Computed values

| crystal | space group | case | method | remark | result | expt. |
|---|---|---|---|---|---|---|
| ScLaSb (100) | I4/mmm, no. 139 | film thickness 4.5 Å | PBE | doubtful: it includes the strain energy of another functional's geometry | specific surface energy 1.05 J m⁻² | - |
| Ti2GeSi3 | P2/c | - | PBEsol | - | shortest interatomic distance d_min 2.523 Å | - |
| HfZr7C6N2 | C2/m | - | PET-OMat-S (machine-learned potential) | - | V/N 12.8 Å³/atom | - |
| Ti2Ni2GeSi | Pmn21 | - | LDA | - | average DOS within approximately ±0.4 eV of the Fermi level 0.520 states/eV per atom | - |
| NiSbSe (001) | P213, no. 198 | film thickness 9.0 Å | r2SCAN | - | vacuum work function 4.63 eV | - |
| InY2 | P63/mmc, no. 194 | - | PET-OMat-S (machine-learned potential) | - | formation energy from the elements -0.40 eV atom⁻¹ | - |
| Al2CuMg | Cmcm, no. 63 | neutral vacant Cu site, 32-atom host supercell | PBEsol | - | average DOS within approximately ±0.4 eV of the Fermi level 0.286 states/eV per atom | - |
| SnNiCu2 (100) | Pmn21, no. 31 | film thickness 6.4 Å | PBE | - | average DOS within approximately ±0.2 eV of the Fermi level 0.526 states/eV per atom | - |
| GaAuLi2 | F-43m, no. 216 | neutral antisite Li on the Ga sublattice, 32-atom supercell, referenced to the pure elements | PBEsol | doubtful | E_form 0.61 eV | - |
| BiSbSTe2 | - | neutral S vacancy (next to 2 Bi and 4 Sb) in a sheet, 20-atom cell | PBEsol | - | VBM depth below vacuum 4.39 eV | - |
| delafossite CuInO2 | R-3m | - | MACE-MPA-0+D3(BJ) (machine-learned potential) | - | formation energy from the elements -1.27 eV atom⁻¹ | - |
| wurtzite aluminum arsenide | - | - | HSEsol | - | calculated widest band gap in the vicinity of the Fermi level 2.445 eV; calculated HOMO-LUMO energy gap ΔE_HL 2.445 eV | AlAs (zinc blende, F-43m): band gap = 2.15 eV (300 K, indirect) |
| Ni2GeSi | Pmn21 | (010) surface, 5.3 Å film | PBEsol | - | calculated bandgap 0.00 eV | - |
| Hf6C5 (110) | C2/m, no. 12 | film thickness 4.7 Å | PBEsol | - | average nearest-neighbor distance 2.145 Å; film thickness (nucleus to nucleus) 3.618 Å; shortest interatomic distance d_min 2.103 Å | - |
| orthorhombic molybdenum monoboride (001) | - | film thickness 10.7 Å | r²SCAN+rVV10 | doubtful: it includes the strain energy of another functional's geometry | specific surface energy 3.92 J m⁻² | - |
| NbWSe4 | P-6m2 | neutral H interstitial, 24-atom cell | GFN1-xTB (tight binding) | - | average DOS within approximately ±0.4 eV of the Fermi level 0.406 states/eV per atom | - |
| Cs2SnF6 (cesium hexafluorostannate) | P-3m1, no. 164 | (11-20) surface, film thickness 6.3 Å | HSE06@PBE | - | electron affinity 1.83 eV | - |
| PtCo2Fe3 (110) | P4/mmm, no. 123 | film thickness 7.8 Å | PBE | - | average DOS within approximately ±0.2 eV of the Fermi level 0.888 states/eV per atom; spin polarization near the Fermi level -57.52 %; maximum local spin moment 2.988 μ_B | - |
| GaLi2PTe (110) | P4/mmm, no. 123 | film thickness 5.1 Å | PBE | - | vacuum work function 5.01 eV | - |
| VSnS2Se2 | Pm | sheet, 2 layers | PBE+D3(BJ) | doubtful | vacuum work function 5.40 eV | - |
| LiAlS2 (lithium aluminum disulfide) | P3m1, no. 156 | neutral vacant Li site, 36-atom supercell, referenced to the pure elements | PET-OMat-S+D3(BJ) (machine-learned potential) | - | E_form 3.35 eV | - |
| TaTiSi2 (11-20) | P-6m2, no. 187 | film thickness 5.8 Å | PBEsol | - | vacuum work function 3.54 eV | - |
| GaS (gallium(II) sulfide) | R3m, no. 160 | 2D form, 2 ML | PBE0@PBE | - | electron affinity 3.32 eV | - |
| Sn2S3Se | Cm, no. 8 | neutral vacant Se site (site 2 of 2), 24-atom supercell, referenced to the pure elements | MACE-MPA-0+D3(BJ) (machine-learned potential) | - | E_form 1.54 eV | - |
| BiSbS3 | R3m, no. 160 | 2D form, 3 ML | PBE+D3(BJ) | - | cleavage energy E_cl 0.35 J m⁻² | - |
| In4As3P | P-43m, no. 215 | - | PBE | - | bulk elastic modulus 51 GPa | - |
| GaAlN2 | P3m1 | Si substituting for N (site 6 of 6), 1 in 24 | r2SCAN | - | calculated widest band gap in the vicinity of the Fermi level 0.339 eV; calculated HOMO-LUMO energy gap ΔE_HL 0.000 eV | - |
| NbS2 (niobium disulphide) | - | 2D form | optB88-vdW | doubtful | average DOS within approximately ±0.4 eV of the Fermi level 0.691 states/eV per atom | - |
| MoTaTe4 | P-6m2 | - | rev-vdW-DF2 | - | lattice constant a 3.606 Å; c 13.90 Å | - |
| 3C-silicon carbide (110) | F-43m, no. 216 | H-terminated 4.7 Å slab | PBE | - | slab thickness between the outermost non-H nuclei 3.064 Å; minimum pair distance r_min (H atoms omitted) 1.875 Å | - |
| rutile SnO2 | P42/mnm | neutral Sn vacancy, 24-atom cell | r²SCANh | doubtful | calculated widest band gap in the vicinity of the Fermi level 0.858 eV | undoped SnO2 (P42/mnm): band gap = 3.6 eV (300 K, optical) |
| VSi2 (vanadium disilicide) | P3112, no. 151 | As substituting for Si, substitution level 1/18 | LDA | doubtful: it includes the strain energy of another functional's geometry | substitution energy 0.51 eV | - |